| Formula | Space group | System | Method | Remark | Result | experiment |
|---|---|---|---|---|---|---|
| L12 NbRh3 | - | - | r²SCAN+rVV10 | - | cohesive energy 6.64 eV per atom | - |
| 2H-molybdenum(IV) selenide | - | - | revPBE+D3 | - | lattice constant a 3.252 Å; lattice constant c 12.400 Å | a = 3.292, c = 12.936 Å (X-ray diffraction) |
| ferberite (FeWO4) | P2/c | - | HSE06+D3 | D3 may have made this false | volume 11.0 Å³/atom | volume 11.66 Å³/atom (diffraction) |
| Ta4AlC3 MAX phase | - | - | MS2 | - | elastic constant C33 441 GPa; elastic constant C44 151 GPa; elastic constant C66 171 GPa | - |
| rhombohedral Na3Li(SO4)2·6H2O | R3c | - | r²SCAN0 | - | lattice constant a 8.340 Å; lattice constant c 29.896 Å | a = 8.44, c = 30.19 Å |
| orthorhombic perovskite lanthanum gallium oxide | - | - | rVV10 | - | volume 12.4 Å³/atom | volume 11.74 Å³/atom (diffraction) |
| orthorhombic antimony(III) sulfide | - | r2SCAN+rVV10 optimized structure | QSGW with the vertex | - | theoretical band gap 1.97 eV | band gap 1.7 eV (antimonite) |
| kesterite Cu2ZnGeS4 | I-4 | - | PBE0 | - | theoretical least direct gap 2.69 eV | band gap 2.07 eV (300 K, optical transmission) |
| Ca5(BO3)3F | Cm | on the r2SCAN structure | G0W0 and the Bethe-Salpeter equation, for the lowest exciton, which may be dark or indirect | - | theoretical optical gap 6.48 eV | - |
| monoclinic dicesium carbonate (Cs2CO3) | P21/c | - | LAK | - | formation energy -1.91 eV/atom | formation enthalpy -1139.7 kJ/mol (298 K) |
| LaV2Al20 | Fd-3m | - | BEEF-vdW | - | formation energy -0.22 eV/atom | - |
| tetragonal terbium orthovanadate (TbVO4) | I41/amd | - | DFT (PBE) | - | elastic constant C33 297 GPa; elastic constant C44 44.2 GPa; elastic constant C66 17.2 GPa | C66 13.1 GPa |
| orthorhombic KV2O4(IO3)3 | Ima2 | - | optB88-vdW | - | formation energy -1.36 eV/atom | - |
| perovskite potassium zinc trifluoride | Pm-3m | - | PBE0 | - | bulk modulus 78 GPa | bulk modulus 77.6 GPa (from measured elastic constants) |
| tetragonal Na2Ti2Sb2O | I4/mmm | - | vdW-DF-cx | - | formation energy -1.13 eV/atom | - |
| α-Sm | R-3m | - | revPBE+D3 | - | volume 32.1 Å³/atom | volume 33.12 Å³/atom (diffraction) |
| cubic Ag7AsS6 | P213 | - | DFT (PBEsol) | - | volume 19.8 Å³/atom | volume 20.52 Å³/atom (diffraction) |
| orthorhombic La4FeSb2S10 | Pbcm | - | DFT (PBEsol) | - | formation energy -1.46 eV/atom | - |
| fluorite-type strontium dichloride | - | - | vdW-DF-cx | - | bulk modulus 37 GPa | bulk modulus 32.83 GPa (fluorite, 300 K, isothermal, from single-crystal constants, pulse ultrasonic elastic constants) |
| trigonal Ba3Bi2TeO9 | P-3c1 | - | r²SCAN+rVV10, corrected for spin-orbit coupling | - | theoretical least direct gap 1.90 eV | - |
| C14 LaOs2 | - | - | DFT (PBEsol) | - | formation energy -0.01 eV/atom | - |
| monoclinic Y2Mo4O15 | P21/c | geometry: r2SCAN | hybrid DFT (HSE06) | - | theoretical band gap 4.80 eV | optical gap 3.5 eV (roughly, from a Tauc plot for an indirect gap, at an unstated temperature, by diffuse reflectance, on a powder) |
| MoPt2-type VPt2 | - | - | LAK | - | volume 15.2 Å³/atom | volume 14.39 Å³/atom (diffraction) |
| half-Heusler zirconium nickel stannide | F-43m | - | rev-vdW-DF2 | - | volume 19.0 Å³/atom | volume 18.91 Å³/atom (diffraction) |
| FeCr2O4 | Fd-3m | - | B3LYP | in its own antiferromagnetic order | magnetic moment 0.00 μB/atom | saturation moment per atom 0.11 μB (spinel) |
| NiO | Fm-3m | - | r²SCAN+rVV10 | - | spin moment of Ni 1.57 μB | ordered moment 2 μB (for Ni, bulk) |
| KBaB5O9 | P21/c | - | HSEsol | - | volume 12.3 Å³/atom | volume 12.29 Å³/atom (296 K, diffraction) |
| Tm2ZnS4 | Pnma | - | r²SCAN0 | - | volume 23.0 Å³/atom | volume 23.21 Å³/atom (diffraction) |
| hexagonal yttrium monoaluminate | P63/mmc | - | hybrid DFT (HSE06) | - | theoretical band gap 5.36 eV | - |
| monoclinic lanthanum(III) phosphate | - | - | SCAN | - | formation energy -3.34 eV/atom | formation enthalpy -1994 kJ/mol (powder, 298 K, oxide melt solution calorimetry) |
| portlandite hydrated lime | - | - | B3LYP | - | formation energy -2.03 eV/atom | formation enthalpy -2.044 eV/atom (single crystal, 298.15 K, solution calorimetry) |
| B2 titanium nickelide | - | - | r²SCAN+D3 | - | bulk modulus 181 GPa | bulk modulus 140 GPa (B2) |